When GaAs (P63mc) is measured, the highest zone-centre phonon is 267 cm⁻¹ (nanostructure, Raman scattering at room temperature). Within GFN1-xTB (tight binding), WZ gallium monoarsenide (+2.25% shear deformation between [0001] and [11$\bar{2}$0]) (remark: without LO-TO splitting) is found to have a top optical phonon of 217 cm⁻¹.
LaAgSi [I4$_{1}$md, No. 109] ((001) plane strained biaxially by +2.4%) was studied in r2SCAN (remark: without LO-TO splitting), where its top optical phonon equals 289 cm⁻¹.
MoCu$_{2}$Ni [P4/mmm, No. 123] (lattice parameters set to MoRu$_{2}$Ni values) was studied in MACE-MPA-0 (machine-learned potential) (remark: without LO-TO splitting), where its top optical phonon equals 215 cm⁻¹.
Within r2SCAN, GaAl$_{2}$Sb$_{3}$ [Immm, No. 71] (remark: without LO-TO splitting) is found to have a top optical phonon of 227 cm⁻¹.